Calculated properties

When rhombohedral Fe4Ni (space group R-3m) is calculated with GGA-PBEsol (remark: doubtful), the formation enthalpy is 0.0 eV per atom.
When tetragonal Pd6Pt2ZnCd3 (space group I4mm) is calculated with LDA (remark: doubtful: it includes the strain energy of another functional's geometry), the formation enthalpy is -0.3 eV per atom.
When NiAu2 (space group C2/m) is calculated with r²SCAN (remark: doubtful: it includes the strain energy of another functional's geometry), the formation enthalpy is 0.1 eV per atom.
We ran rev-vdW-DF2 on Zr2Co2Sn (space group Cmmm) (remark: doubtful: it includes the strain energy of another functional's geometry) and found that its formation enthalpy is -0.5 eV per atom.
We ran PET-MAD-S 1.6 (machine-learned potential) on monoclinic Pd3AgHg3 (space group C2/m) and found that its formation enthalpy is -0.2 eV per atom.
We ran HSE06 on rhombohedral GeSi8C (space group R3m) (remark: doubtful: it includes the strain energy of another functional's geometry) and found that its formation enthalpy is 0.2 eV per atom.
We ran TM on cubic Ba2Ir3O9 (space group I23) (remark: doubtful: it includes the strain energy of another functional's geometry) and found that its formation enthalpy is -1.5 eV per atom.
Experimentally, SrWO4 (I41/a) has a formation enthalpy of -1639 kJ/mol, or -2.832 eV/atom (298 K, Barin's thermochemical tables). We ran HSE06 on monoclinic SrWO4 (strontium tungstate) (space group P2/c) (remark: doubtful: it includes the strain energy of another functional's geometry) and found that its formation enthalpy is -2.6 eV per atom.
Experimentally, FeSi2 (Cmce) has a formation enthalpy of -81.17 kJ/mol (beta-lebanite). When orthorhombic FeSi2 (iron disilicide) (space group Cmce) is calculated with GGA-PBEsol, the formation enthalpy is -0.6 eV per atom.
We ran HSE06 on trigonal LaMnSbO6 (space group P312) and found that its formation enthalpy is -2.2 eV per atom.
We ran GGA-PBEsol on triclinic AlIn5Ga6O18 (space group P1) and found that its formation enthalpy is -1.8 eV per atom.
When a 2D sheet of orthorhombic Sn5Ge3O8 (space group Pmm2) (1 layer) is calculated with TM (remark: doubtful: it includes the strain energy of another functional's geometry), the formation enthalpy is -1.3 eV per atom.
When MgAg2SiSe4 (space group I-42m) is calculated with LAK, the formation enthalpy is -0.6 eV per atom.
We ran HSE06 on IrPd2Sn4 (space group R-3m) (remark: doubtful: it includes the strain energy of another functional's geometry) and found that its formation enthalpy is -0.5 eV per atom.
When monoclinic Mg2CdSc6In3 (space group C2/m) is calculated with BEEF-vdW, the formation enthalpy is -0.3 eV per atom.
When triclinic Li2ZnSiSeSTe2 (space group P1) is calculated with WC, the formation enthalpy is -0.7 eV per atom.
When triclinic Y4Hf2ZrO12 (space group P1) is calculated with r2SCAN+rVV10 (remark: doubtful: it includes the strain energy of another functional's geometry), the formation enthalpy is -4.0 eV per atom.
When cubic BaGe2 (barium digermanide) (space group P4332) is calculated with GGA-PBEsol, the formation enthalpy is -0.5 eV per atom.
We ran r2SCAN+D3(BJ) on a sheet of WMo4S4Se6 (space group Cm) (1 layer) and found that its formation enthalpy is -0.8 eV per atom.
We ran GGA-PBEsol on MgY2Cu2 (space group P4/mbm) and found that its formation enthalpy is -0.2 eV per atom.
We ran r²SCAN on tetragonal CuCd2InS4 (space group I-42m) and found that its formation enthalpy is -0.7 eV per atom.
When triclinic ScSeS (space group P-1) is calculated with r2SCAN+SOC (remark: doubtful: it includes the strain energy of another functional's geometry), the formation enthalpy is -1.7 eV per atom.
When monoclinic Sr3V2O8 (strontium orthovanadate) (space group C2) is calculated with GGA-PBEsol, the formation enthalpy is -2.9 eV per atom.
When monoclinic K2CdGeSe3S (space group Cm) is calculated with SCAN (remark: doubtful: it includes the strain energy of another functional's geometry), the formation enthalpy is -1.0 eV per atom.
We ran BLYP on Sc3NiAu2 (space group P-3m1) (remark: doubtful: it includes the strain energy of another functional's geometry) and found that its formation enthalpy is -0.7 eV per atom.
We ran GGA-PBEsol on Cs4KRb3Hg4Te4 (space group P222) and found that its formation enthalpy is -0.7 eV per atom.
We ran GGA-PBEsol on Ba4SbBiO (space group I4mm) and found that its formation enthalpy is -1.5 eV per atom.
We ran r²SCAN on monoclinic Ga2Al3Sb2P3 (space group Cm) and found that its formation enthalpy is -0.5 eV per atom.
We ran r²SCAN on monoclinic In3GaAl2P6 (space group Cm) and found that its formation enthalpy is -0.5 eV per atom.
We ran GGA-PBEsol on monoclinic Li2CaI4 (space group C2/m) and found that its formation enthalpy is -1.5 eV per atom.
We ran MACE-MPA-0 (machine-learned potential) on hexagonal Mn3FeCoGe3 (space group P6322) and found that its formation enthalpy is -0.1 eV per atom.
When tetragonal Hf6Rh8NiPt (space group I4/mmm) is calculated with r²SCAN, the formation enthalpy is -0.8 eV per atom.